First-principles data

Compound  Symmetry  Case  measured  Theory  Remark  Volume per atom [Å3/atom]
Co1 Si1 Ti1  P-62m  -  -  DFT-PBEsol  -  12.6
In3 La4  R-3  -  -  DFT-PBEsol  -  29.7
Cr2 Ge1 Mo1  Ama2  -2% biaxial strain in the (010) plane  -  MACE-MPA-0 (machine-learned potential)  -  13.0
Nb1 O12 Ru1 Sr8  R-3  -  -  DFT (r2SCAN)  -  15.1
Ag1 Pt4 Zn3  I4/mmm  -  -  DFT-PBEsol  -  14.5
Au2 Cu1 Sn3  R-3c  -  -  SevenNet-l3i5 (machine-learned potential)  -  22.4
Hf2 O8 Ti1 Zr1  P-42m  -  -  LAK  -  11.0
LaYbH2O4  Pm  -2.4% biaxial strain in the (100) plane  -  r²SCAN+rVV10  -  11.3
Hg2 S1 Te3 Zn2  R3m  -  -  PET-OMAD-S (machine-learned potential)  -  28.9
Ir8 Re1  I4/mmm  -  -  DFT-PBEsol  -  14.1
cubic ScPb2TaO6  -  at 6 GPa  -  PET-OMAD-S (machine-learned potential)  -  12.9
Ni7 Pt1  P-6m2  +2.4% biaxial strain in the (0001) plane  -  DFT-PBEsol  -  11.4
VCu3  Fm-3m  -  -  PET-OMat-S (machine-learned potential)  -  12.2
Lu1 S2 Sc5 Se3 Si1  Cm  -  -  DFT-PBEsol  -  19.2
Ga1 Nb6 Ti1  Amm2  -  -  DFT (r2SCAN)  -  17.5
In4NP2Sb  Pmm2  -  -  DFT (r2SCAN)  -  24.8
O9 Sc2 Sr3 Zr1  P-3m1  -  -  MACE-MPA-0 (machine-learned potential)  -  14.3
Br4 Cl2 Cs2 Te1  I4/mmm  -  -  PET-OMat-S+D3(BJ) (machine-learned potential)  -  35.5
Al2 Cu1 Mn1 Pt2 Ti2  P-4m2  -  -  hybrid DFT (HSE06)  -  13.9
Co1 Gd1 Ge3  Cmmm  -  -  DFT-PBEsol  -  17.7
Sb1 Se2  C2/m  -  -  PET-OMAD-S+D3(BJ) (machine-learned potential)  -  24.3
Ni5 Si1  Cmmm  +1.6% biaxial strain in the (001) plane  -  DFT-PBEsol  -  10.5
Ge1 Ni2 Si1 Ta2  Pmc21  -  -  vdW-DF2  -  14.8
Ag1 Sc2  I4/mmm  -  -  MS1  -  22.2
CsInI3  R-3  -1.5% biaxial strain in the (0001) plane  -  DFT (r2SCAN)  -  45.0
Ag2 Li2 O4 Rh1  C2/m  -  -  DFT-PBEsol  -  11.3
NiTi austenite  -  at 4 GPa  NiTi (P21/m) at ambient pressure: volume = 13.70 Å³/atom (diffraction)  vdW-DF-cx  -  12.9
paraelectric lithium tantalate  -  -  LiTaO3 (R3c): volume = 10.56 Å³/atom (diffraction)  mBEEF  -  10.5
Nb1 Ni6 Si1  P4/mmm  -  -  PET-OMat-S (machine-learned potential)  -  11.6
Cl5 Na2 Ni1  I4mm  -  -  DFT (LDA)  doubtful: it relaxed to a cell whose proportions differ from the given one's by over 8%  21.4
Fe7Pt  Pmmm  -  -  PET-OMat-S (machine-learned potential)  -  12.3
O3 Pt1 Sr1  Cmcm  -  -  hybrid DFT (HSE06)  -  12.4